With PBEsol, we obtain for double perovskite Cs2NaYBr6 (-0.8% isotropic strain within the (001) plane) (remark: without LO-TO splitting) a highest-frequency Γ mode without LO–TO splitting of 207 cm^-1.

With r2SCAN, we obtain for Ru7Co in P-6m2 a mass per unit volume of 11.99 g cm⁻³, an average distance from each atom to its closest neighbor of 2.611 Å, an a-axis length of 2.694 Å, a cell parameter along the c axis of 16.89 Å and a ⟨d⟩ from the Co site to its 12 NNs of 2.630 Å.

With r2SCAN, we obtain for FeCo2Ga3 intermetallic in P4/mmm, tetragonal (remark: doubtful: it relaxed to a cell whose proportions differ from the given one's by over 8%) a cell volume per atom of 12.0 Å^3/atom.

With PET-MAD-S 1.6 (machine-learned potential), we obtain for CsLiHgF6 in P-31c a cell volume per atom of 18.6 Å^3/atom.

Calculations on HfTa2Ir3Zn6 intermetallic in Cmm2, orthorhombic with PBEsol yield a softest optical mode frequency at q = 0 (negative if unstable) of 67.22 cm^-1.

Calculations on CoPtPd2Si5 (cobalt platinum palladium silicide) in P3m1, trigonal with OFR2 (remark: doubtful: it includes the strain energy of another functional's geometry) yield a formation energy from the elements of -0.29 eV per atom.

Calculations on C17Fe5PdO16 in P-1 with r²SCAN+D3(BJ) yield a theoretical band gap of 1.77 eV.

With r²SCAN+rVV10, we obtain for Co3Mn intermetallic in P-6m2, hexagonal an electronic density of states near the Fermi level (within about 0.2 eV) of 0.850 states/eV per atom, an average Fermi velocity of 2.727 10⁵ m/s, a spin polarization near E_F of -66.43 % and a largest atomic spin magnetic moment of 3.448 μ_B. Experimentally, Co0.75Mn0.25 (alloy, Fm-3m) has an ordered moment of 0.6 μB (for Co, average moment).

With PET-OMAD-S (machine-learned potential), we obtain for HgZnTe2 in P63mc a G_VRH of 14.93 GPa, a Young's modulus E in the Hill approximation of 40.21 GPa, a C11 of 62.93 GPa, a C12 of 35.76 GPa, a C13 of 30.45 GPa and a C33 of 73.48 GPa.

With vdW-DF3-opt2, we obtain for Sc4SnGeSe2 in P2/m, monoclinic a formation energy from the elements of -1.24 eV per atom.

Calculations on a sheet of CdBr2 (cadmium bromide) (in-plane uniaxial ε = +1%, ⊥ shortest lattice translation) with r2SCAN yield an elastic strain energy of 0.250 meV/atom and an in-plane uniaxial stress (+ tensile, − compressive) of 0.259 N/m.

Calculations on Zr5Tl intermetallic in Cmmm, orthorhombic with RPA@r²SCAN yield a formation energy from the elements of -0.08 eV per atom.

Calculations on Ba2BiPbS6 (barium bismuth lead sulfide) in P4/mmm, tetragonal with MACE-MPA-0 (machine-learned potential) yield a softest optical mode frequency at q = 0 (negative if unstable) of -82.54 cm^-1.

Calculations on Bi3SbS3 in P21/m, monoclinic (-1% isotropic strain within the (100) plane) with PET-MAD-S 1.6 (machine-learned potential) yield an elastic strain energy of 1.477 meV/atom and a ⟨σ_∥⟩ (tension positive) of -0.679 GPa.

With optB88-vdW, we obtain for NbMo2Pt2Si6 in Cm an electronic density of states near the Fermi level (within about 0.4 eV) of 0.509 states/eV per atom.

Calculations on CS2 in P42/mnm, tetragonal (at a pressure of 6 GPa) with r²SCAN+D3(BJ) yield a m_e* of 0.69 m0.